r2SCAN gives CaPt4Ag [F-43m] (remark: doubtful) a DOS near E_F (about ±0.2 eV) of 0.495 states/eV per atom.
rev-vdW-DF2 predicts that VZrS2Se2 [P-3m1] has a DOS near E_F (about ±0.2 eV) of 0.345 states/eV per atom, a near-E_F spin polarization of 52.26 % and a maximum atom-resolved spin moment of 1.093 μ_B.
r²SCAN+rVV10 gives Ge3Si3C2 [Pm] (+1.5% biaxial strain parallel to (001)) a DOS near E_F (about ±0.2 eV) of 0.129 states/eV per atom.
r²SCAN-L gives Ti5Mo4Al [P4/mmm] a DOS near E_F (about ±0.2 eV) of 1.350 states/eV per atom.
r²SCAN+rVV10 predicts that MnZnCd2In3 [C2/m] (remark: doubtful) has a DOS near E_F (about ±0.2 eV) of 0.375 states/eV per atom.
PBEsol+SOC predicts that MgIrRuMnC [Pmmm] (remark: not the ground state) has a DOS near E_F (about ±0.2 eV) of 0.669 states/eV per atom, a maximum atom-resolved spin moment of 2.770 μ_B and a magnitude of the largest atomic orbital magnetic moment of 0.092 μ_B.
HISS gives EuPt [P63/mmc] a DOS near E_F (about ±0.2 eV) of 0.267 states/eV per atom, a near-E_F spin polarization of 16.56 %, a Hill shear modulus of 26.89 GPa, an aggregate Young's modulus Y (VRH) of 70.62 GPa, a C11 of 88.45 GPa and a C12 of 42.90 GPa.
PBEsol gives ScAu6Bi [P4/mmm] (on the lattice of ScPd6Bi) a DOS near E_F (about ±0.2 eV) of 0.514 states/eV per atom.
LDA gives Hf3Nb3Ge2Si [P-62m] a DOS near E_F (about ±0.2 eV) of 0.579 states/eV per atom.
OFR2 gives Hf3SSe2Te3 [P3m1] (+0.8% biaxial strain parallel to (0001)) a DOS near E_F (about ±0.2 eV) of 0.181 states/eV per atom.
PBEsol gives Sn4SiGe3 [Pmm2] a DOS near E_F (about ±0.2 eV) of 0.122 states/eV per atom.
r2SCAN predicts that Nb8Si [I4/mmm] has a DOS near E_F (about ±0.2 eV) of 0.945 states/eV per atom.
r²SCAN+rVV10 predicts that 1T-VTe2 (-3% biaxial strain parallel to (0001)) has a DOS near E_F (about ±0.2 eV) of 0.606 states/eV per atom, a Fermi velocity averaged over the Fermi surface of 2.332 10⁵ m/s, a near-E_F spin polarization of 73.82 % and a maximum atom-resolved spin moment of 1.580 μ_B.
HISS gives Nb2PdS4 [C2/m] a DOS near E_F (about ±0.2 eV) of 0.176 states/eV per atom.
HSE06 gives Cu3Ge [Pm-3m] a DOS near E_F (about ±0.2 eV) of 0.234 states/eV per atom and a Fermi velocity averaged over the Fermi surface of 13.04 10⁵ m/s.
SCAN gives LiYbSn [P-6m2] a DOS near E_F (about ±0.2 eV) of 0.393 states/eV per atom.
r²SCAN-L gives Ta2W3 [R-3m] (-3% [0001] uniaxial strain) a DOS near E_F (about ±0.2 eV) of 0.543 states/eV per atom, a strain energy of 13.72 meV/atom and a uniaxial stress (tension positive) of -9.566 GPa.
r²SCAN+rVV10 predicts that Ti2Se3 [R-3m] (+2% [11-20] uniaxial strain) has a DOS near E_F (about ±0.2 eV) of 0.735 states/eV per atom, a strain energy of 2.574 meV/atom and a uniaxial stress (tension positive) of 2.143 GPa.
LDA gives ReNiSn [F-43m] (at the lattice parameters of MnNiSn) a DOS near E_F (about ±0.2 eV) of 1.853 states/eV per atom, a Fermi velocity averaged over the Fermi surface of 1.286 10⁵ m/s, a near-E_F spin polarization of -37.56 % and a maximum atom-resolved spin moment of 0.622 μ_B.
PBEsol+SOC gives BaYMn4P4 [P4/mmm] a DOS near E_F (about ±0.2 eV) of 0.766 states/eV per atom, a maximum atom-resolved spin moment of 1.302 μ_B and a magnitude of the largest atomic orbital magnetic moment of 0.013 μ_B.
WC gives orthorhombic PdSn (+0.8% [010] uniaxial strain) a DOS near E_F (about ±0.2 eV) of 0.252 states/eV per atom.
r2SCAN predicts that Y2NiCd [P21/m] (on the lattice of Y2NiZn) has a DOS near E_F (about ±0.2 eV) of 0.791 states/eV per atom.
PBEsol predicts that PdS [P6_3/mmc] (+1% biaxial strain parallel to (0001)) has a DOS near E_F (about ±0.2 eV) of 0.509 states/eV per atom, a strain energy of 1.584 meV/atom and a mean in-plane stress σ_∥ (positive = tensile) of 1.727 GPa.
OFR2 gives MgIrRuNiC [Pmmm] a DOS near E_F (about ±0.2 eV) of 0.821 states/eV per atom.
SCAN predicts that Pd6Ag2B [Fm-3m] has a DOS near E_F (about ±0.2 eV) of 0.393 states/eV per atom.
mBEEF gives Hf7Mo [P4/mmm] a DOS near E_F (about ±0.2 eV) of 1.539 states/eV per atom.
HSEsol gives TaWCo3Cu [R3m] a DOS near E_F (about ±0.2 eV) of 0.520 states/eV per atom, a near-E_F spin polarization of -10.34 % and a maximum atom-resolved spin moment of 2.161 μ_B.
r²SCAN+D3(BJ) predicts that MoP [P-6m2] has a DOS near E_F (about ±0.2 eV) of 0.364 states/eV per atom and a Fermi velocity averaged over the Fermi surface of 6.516 10⁵ m/s.
PBEsol gives Mn3Sn [P6_3/mmc] (applied [0001]–[1-100] shear of +1.2%) a DOS near E_F (about ±0.2 eV) of 1.044 states/eV per atom, a near-E_F spin polarization of 23.26 %, a maximum atom-resolved spin moment of 1.660 μ_B, a strain energy of 0.401 meV/atom and a shear stress component of 0.775 GPa. As measured, unstrained Mn3Sn (P63/mmc) has an ordered moment of 3 μB (for Mn, by neutron diffraction).
r²SCAN+SOC predicts that TiP [I4_1md] has a DOS near E_F (about ±0.2 eV) of 0.552 states/eV per atom, a maximum atom-resolved spin moment of 0.530 μ_B and a magnitude of the largest atomic orbital magnetic moment of 0.004 μ_B.
SG4 predicts that Zr2SnC [P63/mmc] (on the lattice of Zr2GeC) (remark: doubtful) has a DOS near E_F (about ±0.2 eV) of 0.324 states/eV per atom.
PBEsol predicts that La2Au6Al [P-3m1] (remark: doubtful) has a DOS near E_F (about ±0.2 eV) of 0.424 states/eV per atom.